We ran r2SCANh on monoclinic Cd₂ClP₃ (space group C2/c) and found that its volume is 23 Å³/atom. In the lab, Cd2ClP3 (Cc) shows a volume of 22.13 Å³/atom (diffraction).

We ran r²SCAN on hexagonal Al₃H₂Lu₃Ni₃ (space group P-62m) and found that its volume is 14 Å³/atom.

When α-Cu3V2O8 (space group P-1) is calculated with r2SCAN+U, the volume is 12 Å³/atom. Measurements on it find a volume of 11.98 Å³/atom (diffraction).

When Y5Bi3 (space group P63/mcm) is calculated with r²SCAN, the volume is 29 Å³/atom. In the lab, Y5Bi3 (Pnma) shows a volume of 28.87 Å³/atom (diffraction).

We ran r2SCAN+U on triclinic yttrium chromate(VI) (space group P1) and found that its volume is 18 Å³/atom.

When WNBr3 (space group P21/m) is calculated with r2SCAN+rVV10, the volume is 28 Å³/atom.

When hexagonal FeOSeSr (space group P6₃mc) is calculated with r2SCAN+rVV10, the volume is 20 Å³/atom.

We ran r2SCAN+U on monoclinic AlCrNa₂O₄ (space group P2/m) and found that its volume is 10 Å³/atom.

When tetragonal Al₇IrMoPt (space group I4mm) is calculated with r²SCAN, the volume is 16 Å³/atom.

When Zr8Fe2Al9 (space group P-6m2) is calculated with r²SCAN, the volume is 18 Å³/atom.

When Mn6FeCo3 (space group P4/nmm) is calculated with r²SCAN, the volume is 13 Å³/atom.

We ran r2SCAN+U+rVV10 on 4H-BaMnO3 (space group P63/mmc) and found that its volume is 13 Å³/atom. Measurements on BaMnO3 (R-3m) find a volume of 12.93 Å³/atom (diffraction).

When ilmenite-type cobalt(II) titanate is calculated with r2SCAN+U, the volume is 10 Å³/atom. When it is measured, the volume is 10.31 Å³/atom (diffraction).

We ran r²SCAN on orthorhombic B₆Ni₂TaV (space group Amm2) and found that its volume is 8 Å³/atom.

We ran r²SCAN on orthorhombic Au₂BaSe₂ (space group Fmmm) and found that its volume is 27 Å³/atom.

When Ag5CuPt2O8 (space group C2/m) is calculated with r2SCANh, the volume is 13 Å³/atom.